SnGe2SiO8 (Pm), -1.5% uniaxial strain along [010] by PBEsol => harmonic average of the effective mass of holes over crystal directions 1.353 mₑ, energy relative to the unstrained structure 2.793 meV atom⁻¹, uniaxial stress σ (positive in tension) -6.024 GPa
cubic antiperovskite Na3OCl by PBEsol+D3(BJ) => harmonic average of the effective mass of holes over crystal directions 1.582 mₑ
orthorhombic Al3PAsSb (Imm2) by rev-vdW-DF2 => harmonic average of the effective mass of holes over crystal directions 0.239 mₑ
orthorhombic Hf3ZrO8 (Pmm2) by PBE (remark: doubtful) => harmonic average of the effective mass of holes over crystal directions 1.262 mₑ
trigonal LaBiAl2O6 (P-3m1), at the lattice parameters of LaYAl2O6 by PBE => harmonic average of the effective mass of holes over crystal directions 2.034 mₑ
rhombohedral InGaS2 (R3m) by PBE+D3(BJ) => harmonic average of the effective mass of holes over crystal directions 0.309 mₑ, arithmetic mean of the Voigt and Reuss shear moduli 19.78 GPa, Young's modulus E in the Hill approximation 49.12 GPa, elastic constant C11 90.21 GPa, elastic constant C12 25.97 GPa
monoclinic MgCd2HgSe4 (Cm) by r²SCAN => harmonic average of the effective mass of holes over crystal directions 0.328 mₑ
hexagonal WS2 (tungsten disulphide) (P63/mmc), shear strain of +1.5% between the [11-20] and [0001] directions by GFN1-xTB (tight binding) => harmonic average of the effective mass of holes over crystal directions 0.639 mₑ, energy relative to the unstrained structure 0.151 meV atom⁻¹, σ_shear 0.178 GPa; vs observed: WS2 (single-layer 2H, P63/mmc): hole mass = 0.45 m_e (monolayer, doped, 85 K, ARPES)
monoclinic Mo4S3Te5 (Cm), uniaxial [010] strain of -3.6% by optB88-vdW => harmonic average of the effective mass of holes over crystal directions 1.146 mₑ
alpha-Fe2O3 (R-3c) by PBE (remark: doubtful: the gap is so narrow that the bands may be inverted) => harmonic average of the effective mass of holes over crystal directions 0.942 mₑ
HfTi3O8 (Pmmm) by PBEsol => harmonic average of the effective mass of holes over crystal directions 2.316 mₑ
monoclinic Al3In2P3Sb2 (Cm) by PBEsol (remark: doubtful) => harmonic average of the effective mass of holes over crystal directions 0.185 mₑ
tetragonal HfZrO4 (HZO) (P-4m2), uniaxial [110] strain of -0.8% by WC (remark: doubtful) => harmonic average of the effective mass of holes over crystal directions 1.245 mₑ
monoclinic HfSn3O8 (P2), at the lattice parameters of HfTi3O8 by SCAN (remark: doubtful) => harmonic average of the effective mass of holes over crystal directions 2.518 mₑ
monoclinic CSi2O6 (C2) by r²SCAN => harmonic average of the effective mass of holes over crystal directions 2.799 mₑ, arithmetic mean of the Voigt and Reuss shear moduli 68.86 GPa, Young's modulus E in the Hill approximation 164.5 GPa, Poisson's ratio (Voigt–Reuss–Hill average) 0.194, polycrystalline longitudinal sound velocity 7.839 km/s
rhombohedral InGa5N6 (R3) by PBEsol+D3 => harmonic average of the effective mass of holes over crystal directions 0.393 mₑ
monoclinic Hg2ZnTe3 (C2) by PBE+D3(BJ) (remark: doubtful) => harmonic average of the effective mass of holes over crystal directions 0.426 mₑ
LiBiZr2Se6 (Pmm2), at 1.5 GPa by PBEsol => harmonic average of the effective mass of holes over crystal directions 0.635 mₑ
orthorhombic Mg2SnTiO6 (Pmm2) by LDA (remark: doubtful) => harmonic average of the effective mass of holes over crystal directions 1.833 mₑ
orthorhombic Sr2HfTiO6 (Amm2), under biaxial strain of +1.5% in the (001) plane by r²SCAN (remark: doubtful) => harmonic average of the effective mass of holes over crystal directions 1.360 mₑ
Al3PAs2 (P3m1) by r²SCAN => harmonic average of the effective mass of holes over crystal directions 0.294 mₑ
3R-MoSe2 (R3m), +1.5% biaxial strain in the (0001) plane by r²SCAN+rVV10 => harmonic average of the effective mass of holes over crystal directions 0.821 mₑ, energy relative to the unstrained structure 6.026 meV atom⁻¹, mean in-plane stress σ∥ (positive = tensile) 3.176 GPa; vs observed: MoSe2 (P63/mmc): hole mass = 0.6 m_e (monolayer, 80 K, micro-ARPES)
orthorhombic BiSbO4 (bismuth antimonate) (Cmmm) by PBEsol => harmonic average of the effective mass of holes over crystal directions 0.679 mₑ
tetragonal CdIn2Se4 (cadmium indium selenide) (P-42m), under biaxial strain of +1% in the (001) plane by PBEsol => harmonic average of the effective mass of holes over crystal directions 0.814 mₑ, energy relative to the unstrained structure 0.813 meV atom⁻¹, mean in-plane stress σ∥ (positive = tensile) 0.487 GPa
rhombohedral GeBi2Sb2I2 (R-3m), under biaxial strain of -0.8% in the (0001) plane by rev-vdW-DF2 => harmonic average of the effective mass of holes over crystal directions 0.061 mₑ, energy relative to the unstrained structure 0.980 meV atom⁻¹, mean in-plane stress σ∥ (positive = tensile) -0.559 GPa
cubic K2AgFeF6 (Fm-3m), uniaxial [111] strain of +2% by PBE (remark: not the ground state; doubtful) => harmonic average of the effective mass of holes over crystal directions 1.172 mₑ
orthorhombic AuHO (Aem2), -2.4% equibiaxial strain in (100), other strain components zero by r²SCAN+D3(BJ) => harmonic average of the effective mass of holes over crystal directions 0.417 mₑ, energy relative to the unstrained structure 5.231 meV atom⁻¹, mean in-plane stress σ∥ (positive = tensile) -2.512 GPa
trigonal Ge3Br2I4 (P-3m1) by LDA => harmonic average of the effective mass of holes over crystal directions 1.173 mₑ, arithmetic mean of the Voigt and Reuss shear moduli 10.36 GPa, Young's modulus E in the Hill approximation 26.62 GPa, elastic constant C11 46.44 GPa, elastic constant C12 14.74 GPa
rhombohedral InAlO3 (R-3) by WC => harmonic average of the effective mass of holes over crystal directions 1.871 mₑ
monoclinic Rb2K3Cl5 (C2/m), under biaxial strain of +1.2% in the (010) plane by WC => harmonic average of the effective mass of holes over crystal directions 1.311 mₑ, energy relative to the unstrained structure 0.971 meV atom⁻¹, mean in-plane stress σ∥ (positive = tensile) 0.464 GPa
CuAlI4, two-dimensional (2D) nanosheet, strained +1% along both in-plane axes by PBE+D3(BJ) (remark: doubtful) => harmonic average of the effective mass of holes over crystal directions 0.872 mₑ
monoclinic Al6PAs5 (Pm), under biaxial strain of -3% in the (001) plane by PBEsol => harmonic average of the effective mass of holes over crystal directions 0.262 mₑ, energy relative to the unstrained structure 21.79 meV atom⁻¹, mean in-plane stress σ∥ (positive = tensile) -5.322 GPa